Computed values

Q: What does Stillinger-Weber (force field) give for ZnHg<sub>4</sub>S<sub>5</sub> (#119)?
A: The B<sub>0</sub> is 72 GPa.

Q: What does PBEsol give for Rh<sub>2</sub>IrRuCa<sub>4</sub>N<sub>4</sub> (#69)?
A: The B<sub>0</sub> is 120 GPa.

Q: What does PBEsol give for TiTaN (#164)?
A: The mean atomic volume is 12.6 Å³ per atom.

Q: What does HSE06 give for KRbCl2F2 (Cmcm)?
A: The highest zone-center phonon frequency of the computed cell is 488.2 1/cm and the ΔH<sub>mix</sub> relative to RbClF (I4/mmm) and KClF (I4/mmm) is 5.012 meV atom⁻¹.

Task: estimate the HSE06 result for VO<sub>2</sub>F (#74) (keeping the TaO<sub>2</sub>F lattice).
Answer: calculated smallest valence-to-conduction band gap at the same k-point 1.115 eV

Task: estimate the PET-MAD-S 1.6+D3(BJ) (machine-learned potential) result for CaSrBa<sub>2</sub>S<sub>4</sub> (#10).
Answer: mean atomic volume 28.7 Å³ per atom

Q: What does PET-OMAD-S (machine-learned potential) give for Ga<sub>2</sub>Sr<sub>3</sub>As<sub>4</sub> (#12)?
A: The Voigt–Reuss–Hill shear modulus is 14.38 GPa, the aggregate Young's modulus Y (VRH) is 38.22 GPa, the ν<sub>H</sub> is 0.329, the aggregate compressional wave velocity V<sub>P</sub> is 3.339 km/s, the shear sound speed (polycrystalline) is 1.686 km/s and the elastic-constant Debye temperature T<sub>D</sub> is 190.9 K.

Task: estimate the PBEsol result for InTlRb<sub>2</sub>O<sub>4</sub> (#10).
Answer: ε<sub>s</sub> 12.9

Task: estimate the r²SCAN result for CdAgLaSb<sub>2</sub> (#156) (applied [11-20]–[1-100] shear of +3%) (remark: without LO-TO splitting).
Answer: highest Γ-point phonon frequency 143 1/cm

Q: What does SG4 give for ZnCu5 (P4/mmm)?
A: The electronic DOS in a window of about ±0.2 eV centered on the Fermi energy is 0.299 states/eV per atom.

Q: What does HSE06 give for Zn<sub>4</sub>Au<sub>4</sub>Y<sub>2</sub>CaSr (#12) ((001)-plane biaxial strain: +1.2%) (remark: doubtful: the average over energy may be far from the value at the Fermi level itself, and can even change the other way)?
A: The electronic DOS in a window of about ±0.4 eV centered on the Fermi energy is 0.524 states/eV per atom.

Task: estimate the PET-OMAD-S (machine-learned potential) result for ZnTaZr (#74).
Answer: Voigt–Reuss–Hill shear modulus 54.66 GPa, aggregate Young's modulus Y (VRH) 143.6 GPa, ν<sub>H</sub> 0.314, aggregate compressional wave velocity V<sub>P</sub> 4.406 km/s, shear sound speed (polycrystalline) 2.296 km/s and elastic-constant Debye temperature T<sub>D</sub> 291.8 K

In the lab, unstrained Hf2S (P63/mmc) shows a density of 11 g/cm³ (x-ray). In the lab, unstrained Hf2S (hexagonal, P63/mmc) shows a = 3.374, c = 11.788 Å.
Q: What does r²SCAN give for Hf<sub>2</sub>S (#194) (ε_[11-20] = -1.2%, uniaxial)?
A: The lattice parameter c is 11.77 angstrom, the calculated density is 11.17 g/cc, the mean distance to the closest neighbouring atom is 2.623 angstrom, the d<sub>min</sub>(Hf–first shell) is 2.623 angstrom, the longest Hf bond length in the first coordination shell is 2.631 angstrom and the mean transverse strain ε<sub>trans</sub> is 0.333 %.

Q: What does PBEsol give for FeIrSrB<sub>2</sub> (#119) (remark: without LO-TO splitting)?
A: The highest Γ-point phonon frequency is 701 1/cm.

Task: estimate the PBEsol result for In2Al2P3As (P-4m2) (+3% uniaxial strain along [110]) (remark: without LO-TO splitting).
Answer: highest Γ-point phonon frequency 404 1/cm

Measurements on WSSe (Janus 2H-type monolayer, P3m1) find a highest zone-centre phonon of 423 cm⁻¹ (monolayer, 10 K, Raman).
Task: estimate the rVV10 result for WSSe (#12) (remark: without LO-TO splitting).
Answer: highest Γ-point phonon frequency 347 1/cm